Calculated properties

We ran r2SCAN+rVV10 on substitutional manganese on the titanium site (site 1 of 3) in Ti4Ni3 (R-3, No. 148) (1 in every 16 substituted) and found that its DOS within ~0.4 eV of E_F is 1.085 states/eV per atom.

When substitutional zirconium on the indium site in ZnInAlTe4 (I-4, No. 82) (1 in every 5 substituted) is calculated with r²SCAN, the a-axis lattice constant is 6.240 Å, the c is 11.90 Å, the average distance from the dopant site to its 4 nearest neighbors is 2.815 Å and the atomic volume change ΔΩ/Ω_0 is 0.621 %.

When a neutral cesium vacancy defect in Cs2MgPb (Cmcm, No. 63) (32 atoms per supercell) is calculated with HSE, the total spin magnetic moment of the cell is 1 μ_B and the highest spin moment of any atom is 0.114 μ_B.

When PtNiZn3 (C2/c, No. 15) is calculated with HSE12, the calculated band gap is 0.00 eV.

We ran r²SCAN on substitutional silver on the rhodium site in RhCu2 (P-3m1, No. 164) (1 in every 9 substituted) and found that its substitution energy is 0.54 eV.

When the K2Li2HfSe4 (010) surface (C2/m, No. 12) (6.0 Å thick layer) is calculated with N12-SX, the calculated band gap is 1.48 eV.

We ran r²SCAN on CdHg2Te3 (Pm) and found that its a-axis lattice constant is 8.045 Å, its unit-cell edge length b is 4.648 Å and its c is 11.38 Å.

We ran r²SCAN on substitutional copper on the cobalt site (site 3 of 4) in CoFe (P4mm, No. 99) (1 in every 16 substituted) and found that its DOS within ~0.4 eV of E_F is 0.471 states/eV per atom, its spin polarisation near the Fermi level is -45.26 %, its total spin magnetic moment of the cell is 72.59 μ_B and its highest spin moment of any atom is 2.952 μ_B.

When CdIrAlSn (Cmc21) is calculated with PET-MAD-S 1.6 (machine-learned potential), the shear modulus (VRH average) is 39.21 GPa, the Young's modulus E in the Hill approximation is 104.4 GPa, the highest Γ-point phonon frequency of the simulation cell is 263.5 cm^-1, the enthalpy of mixing ΔH_mix from the Cmcm end members CdIrSn2 and CdIrAl2 is -0.135 meV per atom, the Poisson's ratio (Voigt–Reuss–Hill average) is 0.332 and the polycrystalline longitudinal sound velocity is 3.956 km/s.

We ran GGA-PBEsol on Ti6RuCu5 (Cmm2, No. 35) and found that its cell volume per atom is 13.9 Å³/atom.

We ran r²SCAN on TiCu3Al2 (P63/mmc, No. 194) and found that its DOS within ~0.4 eV of E_F is 0.440 states/eV per atom.

When the Nb6Mn5Ru (001) surface (Immm, No. 71) (6.5 Å thick layer) is calculated with MS-B86bl, the calculated band gap is 0.00 eV.

When the (11-20) surface of BaZrO3 (barium zirconate) (R-3c, No. 167) (11.8 Å thick layer) is calculated with GGA-PBEsol, the calculated direct band gap is 3.583 eV. As measured, bulk BaZrO3 (cubic perovskite, Pm-3m) has a smallest direct gap of 4.86 eV (UV-visible transmittance).

When the In2PAs (110) surface (Pmn21, No. 31) (8.2 Å thick layer) is calculated with HISS, the conduction band minimum below the vacuum level is 3.89 eV.

We ran r²SCAN on SnGe9 (I-4m2, No. 119) and found that its DOS within ~0.4 eV of E_F is 0.032 states/eV per atom.

We ran GGA-PBEsol on the NiAlGe (110) surface (F-43m, No. 216) (9.9 Å thick layer) and found that its specific surface energy is 1.53 J/m^2.

We ran HSE on the HfTiSe4 (110) surface (Imma, No. 74) (5.2 Å thick layer) and found that its calculated direct band gap is 1.825 eV.

When substitutional tantalum on the titanium site (next to 12 Co and 4 Ti) in Ti3NbCo8 (Cm, No. 8) (1 in every 9 substituted) is calculated with r2SCAN+SOC (remark: doubtful: the cells may differ in a second way, such as a distortion that only some of them made, so their differences needn't come from the stated change), the DOS within ~0.4 eV of E_F is 1.288 states/eV per atom.

We ran r²SCAN on Sn substituting for Ga (11-fold site) in TiIrGa5 (P4/mmm) (1 in 20) and found that its average distance from the dopant site to its 11 nearest neighbors is 2.954 Å and its atomic volume change ΔΩ/Ω_0 is 3.586 %.

When a neutral cadmium vacancy defect (site 3 of 3) in Cd3B2O6 (P-1, No. 2) (44 atoms per supercell) is calculated with r2SCAN+D3(BJ)-ATM, the total spin magnetic moment of the cell is 2 μ_B and the highest spin moment of any atom is 0.388 μ_B.

We ran DFT-LDA on the ScTaRuFe (110) surface (F-43m, No. 216) (4.4 Å thick layer) and found that its calculated band gap is 0.00 eV.

We ran HSE on a neutral fluorine interstitial defect in Pb8S3Se3Te2 (Pm, No. 6) (32-atom supercell, elemental reference states) (remark: doubtful: it includes the strain energy of another functional's geometry) and found that its defect formation enthalpy ΔH_f is -1.69 eV.

When Pd4Bi4Te3Se (R3, No. 146) is calculated with PET-MAD-S 1.6 (machine-learned potential), the formation energy per atom is -0.37 eV per atom.

When a neutral niobium vacancy defect (10-fold site) in a sheet of Nb3Se2 (45 atoms per supercell) is calculated with r2SCAN+SOC, the DOS within ~0.4 eV of E_F is 0.404 states/eV per atom.

We ran r²SCAN on B substituting for Si (next to 6 Si) in GeSi7 (R-3m) (1 in 28) and found that its DOS within ~0.4 eV of E_F is 0.441 states/eV per atom.

We ran GGA-PBEsol on the SrLaAg2Ge2 (11-20) surface (P-3m1, No. 164) (4.5 Å thick layer) and found that its specific surface energy is 1.04 J/m^2.

We ran MS-B86bl on substitutional scandium on the hafnium site (6-fold site) in Hf5IrGa2 (Fmmm, No. 69) (1 in every 20 substituted) (remark: doubtful: it includes the strain energy of another functional's geometry) and found that its substitution energy is 0.04 eV.

We ran vdW-DF3-opt2 on the Zr2S3 (11-20) surface (R-3, No. 148) (12.3 Å thick layer) and found that its DOS within ~0.2 eV of E_F is 0.418 states/eV per atom.

We ran r²SCAN on the Nb2RhCo (110) surface (P4/mmm, No. 123) (7.9 Å thick layer) and found that its specific surface energy is 2.51 J/m^2.

We ran MACE-MPA-0 (machine-learned potential) on substitutional tellurium on the iodine site in NaICl2 (R-3m, No. 166) (1 in every 7 substituted) (remark: doubtful: it relaxed to a cell whose proportions differ from the given one's by over 8%) and found that its substitution energy is 1.08 eV.

We ran r²SCAN on a sheet of CoS2O6F2 (P-3) (2 layers) and found that its total magnetic moment per atom is 0.27 μB per atom.

We ran r2SCAN+SOC on a nanosheet of Sc2PTe2 (R-3m, No. 166) (N = 2 layers) and found that its DOS within ~0.2 eV of E_F is 0.460 states/eV per atom.